Computed values

formula  symmetry  system  observed  method  remark  result
AgMg2InS4  Pmn21  temperature: 300, bands: hse06, carriers: holes, doping: 19  -  r2SCAN's bands fitted to HSE06's (with spin-orbit coupling)  -  bandgap of the input band structure (HSE06 with SOC) 2.87 eV
LaTlSe$_2$  R-3m  -  -  r²SCAN  -  r2SCAN electronic dielectric constant 7.02
Ba2SbI  R-3m  -  -  r2SCAN+rVV10  without LO-TO splitting  highest-frequency Γ mode without LO–TO splitting 112 cm-1
ZnNaP  P4/nmm  -  -  r²SCAN  -  magnetization M 0.00 Bohr magnetons per atom
PtErSi  Pnma  -  -  r2SCAN, from the Fermi surface  -  mean free-carrier plasma frequency ω$_{pl}$ 4.22 eV
TaSr$_2$N$_3$  C2/c  -  volume = 17.68 Å³/atom (diffraction)  r2SCAN+rVV10  -  V/N 17.5 Å³ per atom
trirutile Li$_2$GeF$_6$  -  -  -  r2SCAN+rVV10  without LO-TO splitting  highest-frequency Γ mode without LO–TO splitting 680 cm-1
Pt$_4$Si  P4/nmm  -  -  r²SCAN  -  magnetization M 0.00 Bohr magnetons per atom
Cr3Si-type OsMo$_3$  -  -  -  r²SCAN  -  magnetization M 0.00 Bohr magnetons per atom
Rb$_2$SiF$_6$  Fm-3m  -  refractive index = 1.3534 (at 589 nm)  r2SCAN, of the electrons alone, at long wavelengths  -  n 1.373; double refraction 0.000
LuPt2Si  Pnma  (110) surface  -  r²SCAN  -  surface formation energy 1.57 J m⁻²
Ca$_2$SbBr  R-3m  -  -  r2SCAN+rVV10  -  mass density 3.73 g/cc; formation energy ΔE$_{cp}$ relative to the most competing phases 58 meV/atom; cohesive energy (E$_{coh}$) 3.78 eV/atom
ZrK$_2$F$_6$  C2/c  -  -  r2SCAN+rVV10  -  bulk elastic modulus 51 GPa
BiCa$_2$Cl  R-3m  -  -  r2SCAN+rVV10  -  ΔH$_f$ -1.61 eV/atom
Zn$_3$Mg$_2$SeS$_4$  I-4m2  -  -  r²SCAN  -  bulk elastic modulus 68 GPa
AcH$_2$  Fm-3m  -  -  r²SCAN  -  ΔH$_f$ -0.69 eV/atom